RuP (ruthenium phosphide), (100) thin film, ~8 Å thick, outermost P replaced by As by DFT (PBE) → work function 4.57 eV
VMnC (vanadium manganese carbide) (I-4m2), (1 0 0) surface plane, slab thickness = 3.9 Å by PW91 (remark: doubtful) → work function 4.28 eV
LaTiSi2 (lanthanum titanium silicide) (Pmn2_1), (1 0 0) surface plane, slab thickness = 5.6 Å by DFT (PBEsol) → work function 3.33 eV
Pt5NiSi3 (platinum nickel silicide) (Amm2), (0 1 0) surface plane, slab thickness = 11.3 Å by DFT (PBEsol) → work function 5.20 eV
FeNiB2 (iron nickel boride) (Pmn2_1), (0 1 0) surface plane, slab thickness = 20.8 Å by DFT (PBEsol) (remark: doubtful) → work function 4.54 eV
AgInSe2 (silver indium selenide) (P4/nmm), (1 0 0) surface plane, slab thickness = 3.9 Å by DFT (PBE) → work function 4.15 eV
PdSi (palladium silicide), (100) thin film, thickness ≈ 11 Å by r2SCAN meta-GGA → work function 4.92 eV
CsMn2P2 (cesium manganese phosphide) (I4/mmm), (1 0 1) surface plane, slab thickness = 11.1 Å by DFT (PBE) → work function 3.69 eV
Zr-Ta compound Zr2Ta3 (R-3m), (0001) surface plane, slab thickness = 14.6 Å by DFT (PBEsol) → work function 3.14 eV
Hf2ZrC3 (hafnium zirconium carbide) (Immm), (0 0 1) surface plane, slab thickness = 4.9 Å by DFT-LDA → work function 3.96 eV
Pt2GeSi (Pmc2_1), (0 1 0) surface plane, slab thickness = 18.1 Å by AM05 → work function 4.59 eV
VSSe (P63mc), sheet, 3 layers by PBE+D3(BJ) (remark: doubtful) → work function 5.49 eV
Ta2AsP (P-6m2), (11-20) surface plane, slab thickness = 8.4 Å by DFT (PBE) → work function 4.30 eV
Li-Mg-Ga compound LiMg2Ga (Fm-3m), (1 1 0) surface plane, slab thickness = 6.9 Å by DFT-LDA → work function 4.03 eV
Th2Al, (101) film, about 11 Å thick by DFT (PBEsol) → work function 3.31 eV
TiMoSi4 (P2/c), (001) surface, 5.9 Å film by DFT-LDA → work function 4.80 eV
B2 AuZn, (1 1 0) surface plane, slab thickness = 9.0 Å by r2SCAN meta-GGA → work function 4.73 eV
NbSe2 (niobium selenide) (P6_3/mmc), freestanding sheet, 4-layer by rev-vdW-DF2 → work function 5.79 eV; vs experiment: NbSe2 (P63/mmc): work function = 5.9 eV
Ti-Ga compound TiGa3, (100) thin film, ~8 Å thick, outermost Ga replaced by Ge by r2SCAN meta-GGA → work function 4.34 eV
half-Heusler ScNiSb (F-43m), (110) surface, 6.4 Å film by DFT-LDA → work function 3.91 eV
CoNiSi4 (cobalt nickel silicide) (P4/mmm), (1 0 1) surface plane, slab thickness = 12.4 Å by DFT-LDA → work function 5.04 eV
Y-In compound Y2In (P6_3/mmc), (10-10) surface plane, slab thickness = 4.6 Å by DFT (PBE) → work function 2.67 eV
beta-Sn, (0 0 1) surface plane, slab thickness = 6.5 Å by DFT (PBE) → work function 4.11 eV; vs experiment: Sn (β (white tin), I41/amd): work function = 4.3 eV (photoelectric)
SrPd2BiP (I4mm), (110) surface, 8.9 Å film by DFT (PBEsol) (remark: doubtful: the cells may differ in a second way, such as a distortion that only some of them made, so their differences needn't come from the stated change) → work function 3.68 eV